DFT results

crystal	space group	case	functional	remark	result	observed
TaMnPd₆ intermetallic	P4/mmm, No. 123	-	MACE-MPA-0 (machine-learned potential)	-	enthalpy of formation -0.42 eV/atom	-
molybdenum chromium palladium nitride Mo₂CrPdN	P4/mmm, No. 123	-	HSE06	doubtful: it includes the strain energy of another functional's geometry	enthalpy of formation -0.10 eV/atom	-
In₂B₂PAsSb₂	Amm2, No. 38	-	PBEsol	-	volume 22.0 Å^3/atom	-
zircon-type ScVO₄	I4₁/amd, No. 141	uniaxial strain ∥ [001]: -1.2%	r2SCANh	-	calculated min. direct gap 3.989 eV; optical transition energy (median) 7.930 eV	unstrained ScVO4 (I41/amd): optical gap = 3.49 eV (77 K, lowest band of the luminescence excitation spectrum)
MnCuSi	Cm	-	PBEsol	doubtful	enthalpy of formation -0.19 eV/atom	-
Ta₃Mo₂CN₄	P3m1, No. 156	-	BEEF-vdW	-	density of states within about 0.2 eV of the Fermi energy 0.245 states/eV per atom	-
SO2	Aea2	-1% uniaxial strain along [010]	rev-vdW-DF2	-	orientationally averaged effective hole mass (harmonic average) 1.930 m_e; strain energy per atom 0.191 meV/atom; uniaxial stress (tension positive) -0.161 GPa	-
Zr₄Cu₃ intermetallic	I4/mmm, No. 139	-	r²SCAN	-	volume 18.2 Å^3/atom	-
silver cadmium tin sulfide Ag₂CdSnS₄	Ama2, No. 40	-	r²SCAN	-	electron effective mass m* 0.11 m_e	-
gold tin antimonide AuSnSb	F4̄3m, No. 216	-	HSE06	-	density of states within about 0.2 eV of the Fermi energy 0.239 states/eV per atom; Fermi-surface average of v_F 7.262 10⁵ m/s	-
In₂CuAu₃Sn₃ intermetallic	P3m1, No. 156	-	PBEsol	-	volume 22.5 Å^3/atom	-
WP	I41md	-	r2SCAN+SOC	-	density of states within about 0.2 eV of the Fermi energy 0.503 states/eV per atom; Fermi-surface average of v_F 4.889 10⁵ m/s	-
CsSn2Br5	I4/mcm	-3% uniaxial strain along [110]	CHGNet 0.3.0 (machine-learned potential)	-	volume 38.1 Å^3/atom	unstrained CsSn2Br5 (I4/mcm): volume = 34.36 Å³/atom (diffraction)
barium calcium antimonide BaCaSb	P4/nmm, No. 129	-	PET-MAD-S 1.6 (machine-learned potential)	-	K_0 31 GPa	-
ZnSiCl₆	R3̄, No. 148	-	PET-MAD-S 1.6 (machine-learned potential)	-	Hill shear modulus 25.31 GPa; Hill Young's modulus E_H 63.15 GPa; stiffness matrix element C11 68.01 GPa; stiffness matrix element C12 18.91 GPa; stiffness matrix element C13 27.04 GPa; stiffness matrix element C33 103.1 GPa	-
BaRuAs	P4/nmm	-	BEEF-vdW	-	volume 29.3 Å^3/atom	-
ErTl₃ intermetallic	Pm3̄m, No. 221	-	MACE-MPA-0 (machine-learned potential)	-	highest zone-center phonon frequency of the computed cell 95.67 1/cm	-
Bi₄Se₇S	Cm, No. 8	-	r2SCAN+rVV10	doubtful	electron effective mass m* 0.24 m_e	-
Y₅Cu₄Ga intermetallic	P4/mmm, No. 123	at 1 gigapascals	PBEsol	-	density of states within about 0.2 eV of the Fermi energy 0.602 states/eV per atom	-
Sc2RuNi	Fm-3m	-	PET-OMat-S (machine-learned potential)	-	Hill shear modulus 51.41 GPa; Hill Young's modulus E_H 135.4 GPa; stiffness matrix element C11 185.4 GPa; stiffness matrix element C12 91.74 GPa; stiffness matrix element C44 54.70 GPa; ν (Hill average) 0.317	-
MgZn₂SeTe₂	P3m1, No. 156	-	HSE06	-	volume 28.3 Å^3/atom	-
Be2Hf	P6/mmm	+1.5% uniaxial strain along [11-20]	LDA	-	density of states within about 0.2 eV of the Fermi energy 0.565 states/eV per atom; Fermi-surface average of v_F 4.668 10⁵ m/s	-
KHSO₃	P1̄, No. 2	-	HSEsol	-	calculated min. direct gap 6.432 eV	-
C₈H₉NSe	P1̄, No. 2	-	rVV10	-	longest N–neighbour distance in the first coordination sphere 1.041 Å	-